Simulation summary

Calculations on Bi₂ScAlO₆ [R3] (+1.5% equibiaxial strain in (0001)) with GGA-PBEsol (remark: without LO-TO splitting) yield a top zone-centre optical mode of 670 cm-1.
With optPBE-vdW, we obtain for Ba₂AgO₂I [R3̄m] (remark: doubtful) an average electron effective mass of 0.59 m0.
Calculations on Ga2Al3PSb4 [R3m] with PET-OMat-S (machine-learned potential) yield a ΔHf of -0.19 eV per atom.
Calculations on Si₂Te [Cmcm] (pressurized to 4 GPa) with rVV10 yield a volume per atom of 24.4 Å3/atom.
With r²SCAN, we obtain for LiOsF₆ [P312] a volume per atom of 11.9 Å3/atom.
In experiments on CaCuGe (Pna21), the volume is 19.46 Å³/atom (diffraction). With PET-OMat-S (machine-learned potential), we obtain for CaCuGe [P4/nmm] a volume per atom of 20.3 Å3/atom.
Experimentally, Ba2SnO4 (I4/mmm) has a = 4.13, c = 13.27 Å (diffraction). Experimentally, Ba2SnO4 (I4/mmm) has a density of 6.4 g/cm³ (nanostructure, experimental, nanocrystalline powder, hydrostatic in toluene). Calculations on K2NiF4-type Ba₂SnO₄ with r²SCAN yield a cell length a of 4.159 Å, a c-axis length of 13.31 Å, a crystallographic density Dx of 6.598 g/cc, an average nearest-neighbor distance of 2.235 Å, a shortest bond length from O to its first coordination sphere of 2.066 Å and a longest center-to-vertex distance in the O coordination polyhedron of 2.079 Å.
Calculations on Ti₃Mo₂ [R3̄m] (-1% equibiaxial strain in (0001)) with MACE-MPA-0 (machine-learned potential) yield an energy relative to the unstrained structure of 2.213 meV/atom and an average in-plane normal stress (+ tensile, − compressive) of -2.157 GPa.
With r²SCAN, we obtain for InAl₃N₄ [R3m] a calculated Eg (direct) of 1.716 eV.
With DFT-LDA, we obtain for RbNa₂Sc₃Se₆ [Cm] a volume per atom of 23.5 Å3/atom.
With r2SCAN+D3(BJ), we obtain for VSn₂S₆ [R3̄] a calculated Eg of 0.00 eV.
With r²SCAN, we obtain for HfAgGa₂ [P4/mmm] a volume per atom of 17.2 Å3/atom.